magnesium arsenide [I41/acd, #142] by r2SCAN+rVV10 -> ΔE_f -0.76 eV per atom; vs lab value: Mg3As2 (phase not stated): formation enthalpy = -88.8 kcal/mol (298 K)
BaSrMn2O6 [Fm-3m] by r2SCAN+U (remark: without LO-TO splitting) -> maximum zone-center phonon frequency (no LO-TO splitting) 721 cm^-1
Ti3Ta2V4WO20 [Cmm2, #35] by r2SCAN+U (remark: the magnetic order is undecided) -> net magnetization 0.13 μB/atom
ScHfN2 [Pmmn, #59] by phonons alone in r2SCAN, at 300 K -> mean free path of conduction electrons at 300 K with the r2SCAN meta-GGA 9.5 nm
cesium aluminate [Fd-3m, #227] by r2SCANh -> ΔE_f -2.79 eV per atom
Ni3Si2 [P-3m1, #164] by DFT-r2SCAN -> net magnetization 0.00 μB/atom
CuGa3P2Se2 [P-4m2, #115] by DFT-r2SCAN -> volume 21.0 Å^3/atom
Sn3Te2Se [Pnma] by strained cells' levels (r2SCAN, without spin-orbit coupling) -> electron DP constant 3.5 eV
HfTiSnO6 [Pna21, #33] by DFT-r2SCAN -> ε(0) 24.8
cervantite (antimony tetroxide) by DFT-r2SCAN -> volume 13.0 Å^3/atom; vs lab value: volume = 12.81 Å³/atom (diffraction)
arsenopyrite-type OsAsS, temperature: 800 by r2SCAN+rVV10 -> κ_L along the highest-κ direction at 800 K (r2SCAN, BTE) 15.54 W m⁻¹ K⁻¹, average lattice thermal conductivity κ_L at 800 K without isotope scattering (Boltzmann transport equation, r2SCAN) 13.73 W m⁻¹ K⁻¹, Γ_4ph/Γ_total of heat-carrying phonons at 800 K (r2SCAN, BTE) 3.8 %, phonon mean free path at 50% cumulative lattice thermal conductivity at 800 K (BTE, r2SCAN) 50.9 nm, lattice thermal conductivity κ_a at 800 K from r2SCAN BTE calculations 13.40 W m⁻¹ K⁻¹, r2SCAN lattice thermal conductivity κ_L in the b direction at 800 K from the phonon Boltzmann equation 12.36 W m⁻¹ K⁻¹
Cs2AlRe(CN)6 [Fm-3m, #225] by r2SCAN+rVV10 -> volume 17.1 Å^3/atom
CaSnTe2 [Pm, #6] by derived from perturbation theory for the dielectric response (r2SCAN) -> greatest of the three principal refractive indices 4.72, average Born effective charge of Sn 6.32 e
Bi2Ta3Te5 [I-43m, #217] by r2SCAN+rVV10 -> ΔE_f -0.26 eV per atom
Fe7Sn (110) surface [Im-3m, #229] by DFT-r2SCAN -> E_surf 1.80 J/m²
Ta4WRu [Cmmm, #65] by DFT-r2SCAN -> G-modulus 118 GPa, elastic modulus 305 GPa
In2SbP [I-42d, #122] by Boltzmann equation in r2SCAN+rVV10 -> off-diagonal fraction κ_OD/κ_L at 300 K (BTE, r2SCAN) 0.90 %, max-to-min anisotropy ratio of the phonon thermal conductivity at 300 K from r²SCAN BTE calculations 1.06, r2SCAN BTE phonon thermal conductivity κ_ph in the direction of poorest heat conduction at 300 K 12.81 W m⁻¹ K⁻¹, average phonon linewidth-to-frequency ratio at 300 K from the Boltzmann transport equation with r2SCAN 0.71 %, isotropically averaged lattice contribution to the thermal conductivity at 300 K (vdW-corrected r2SCAN) 13.32 W m⁻¹ K⁻¹
YMnCo4 (11-22) surface [P63mc, #186] by DFT-r2SCAN -> E_surf 1.91 J/m²
Sc4As3Te [Cmmm, #65] by DFT-r2SCAN -> volume 21.7 Å^3/atom
Nb2VBi [P42/mmc], gap: HSE06 by Meep, on r2SCAN -> mask's best-focus shift between two pitches 7.0 nm, contrast for dense lines and spaces on the mask 94.2 %
SbP [Pnma] by r2SCAN+rVV10 -> crystal density 5.06 g/cm3, E_compound − E_competing phases 81 meV/atom, atomisation energy per atom 3.09 eV per atom
Ba2MgH2O2 [I4/mmm] by G₀W₀@r2SCAN, before the exciton -> one-shot GW bandgap before subtracting the exciton binding energy 5.14 eV
CuAu-ordered copper aluminum disulfide by DD-r2SCANH with spin-orbit coupling -> theoretical band-gap energy 3.17 eV; vs lab value: CuAlS2 (I-42d): band gap = 3.58 eV (single crystal, A exciton series limit, low temperature, exciton reflectivity)
Ca2ScTaO6 [P-1], (10-1) surface by DFT-r2SCAN -> E_surf 1.44 J/m²